Crystal  Symmetry  System  measured  Method  Remark  Result
TaWS2Se2  R3m  chlorine at the selenium position (ClSe) (next to 3 W), 1 in every 8 substituted  -  TM  doubtful: the average over energy may be far from the value at the Fermi level itself, and can even change the other way  DOS within ~0.4 eV of E_F 0.402 states/eV per atom
Ag3Al  C2/m  gallium at the aluminum position (GaAl), 1 in every 8 substituted  -  HSE06  doubtful: it includes the strain energy of another functional's geometry  ΔE_sub 0.16 eV
TiCrC2  P6_3/mmc  nitrogen at the carbon position (NC), 1 in every 16 substituted  -  r2SCAN  -  DOS within ~0.4 eV of E_F 0.238 states/eV per atom
InAl4As3Sb2(010) surface  Imm2  d_slab = 8.4 Å  -  PBEsol  -  ionization potential 4.92 eV
TiMn2S6  -  neutral manganese vacancy (VMn) in a sheet, 27-atom host supercell  -  LDA  -  E_vac − E_CBM 5.68 eV
YGa3Al2(11-20) surface  P-3m1  d_slab = 9.0 Å  -  r2SCAN  -  surface energy 1.03 J/m2
VTe4  P4/nbm  two-dimensional (2D) nanosheet, 1 ML  -  PBEsol+DMFT  -  maximum dynamically screened moment of a d shell in the paramagnetic state 1.594 Bohr magnetons; highest instantaneous on-site magnetic moment of the d electrons 2.276 Bohr magnetons
Ga3AlSb4  Pm  -  -  evGW@r2SCAN  -  calculated widest band gap in the vicinity of the Fermi level 0.816 eV; calculated HOMO-LUMO gap 0.816 eV
A15 V3Ge  Pm-3n  arsenic at the vanadium position (As_{V}), 1 in every 24 substituted  -  PBEsol  -  ΔE_sub 0.26 eV
Ru2CuAl3  -  slab cut parallel to the (010) plane, approximately 12 Å thick, {110} in cubic notation, with cobalt replacing the outermost ruthenium  -  PBEsol  -  calculated band-gap energy 0.00 eV
HfTaTi2Se8  C2/m  two-dimensional (2D) nanosheet, 2-layer  -  r2SCAN+D3(BJ)  -  calculated band-gap energy 0.00 eV
chalcopyrite CuInTe2  -  scandium at the copper position (ScCu), 1 in every 8 substituted  -  PBEsol  -  calculated HOMO-LUMO gap 0.000 eV
Zr6Zn5In(001) surface  Immm  d_slab = 13.1 Å  -  r2SCAN+SOC  doubtful: it includes the strain energy of another functional's geometry  surface energy 1.77 J/m2
Sc2PdAg  Fm-3m  -  -  PBEsol  -  DOS within ~0.2 eV of E_F 0.787 states/eV per atom; mean Fermi velocity ⟨v_F⟩ 4.814 10⁵ m/s; Voigt–Reuss–Hill shear modulus 33.50 GPa; Young's modulus (Voigt–Reuss–Hill average) 91.09 GPa; stiffness matrix element C11 139.2 GPa; stiffness matrix element C12 92.48 GPa
Ag8Al(001) surface  I4/mmm  d_slab = 6.1 Å  -  r2SCAN+SOC  doubtful: it includes the strain energy of another functional's geometry  surface energy 1.04 J/m2
SmCuSi  P6_3/mmc  -  -  TM  -  magnetic moment 1.80 μB/atom
Ba3Sr2In4  P-3m1  Hf substituting for Sr, 1 in 8  -  SG4  doubtful: it includes the strain energy of another functional's geometry  ΔE_sub 1.66 eV
Sc2Hf2N3(001) surface  C2/m  d_slab = 10.8 Å  -  PBEsol  -  surface energy 1.82 J/m2
InS  -  Sn substituting for In in a sheet, 1 in 18  -  optB86b-vdW  doubtful  workfunction 4.72 eV
ScRhAu2  I-4m2  -  -  PBEsol  -  DOS within ~0.2 eV of E_F 0.427 states/eV per atom; mean Fermi velocity ⟨v_F⟩ 4.797 10⁵ m/s; Voigt–Reuss–Hill shear modulus 64.76 GPa; Young's modulus (Voigt–Reuss–Hill average) 172.5 GPa; stiffness matrix element C11 219.9 GPa; stiffness matrix element C12 147.1 GPa
W7Cr6  R-3m  -  -  PBEsol  -  lowest zone-center optical phonon frequency (negative if imaginary) 75.26 cm⁻¹
HgZn4SeTe4(11-20) surface  R3m  d_slab = 6.4 Å  -  WC  -  E_vac − E_CBM 3.62 eV
Ca5In2  C2/c  neutral indium vacancy (VIn), 28-atom host supercell  -  HSE06  -  DOS within ~0.4 eV of E_F 0.441 states/eV per atom
RuSn2  I4/mcm  -  volume 19.37 Å³/atom (diffraction)  PBEsol  -  average volume per atom 19.2 A^3/atom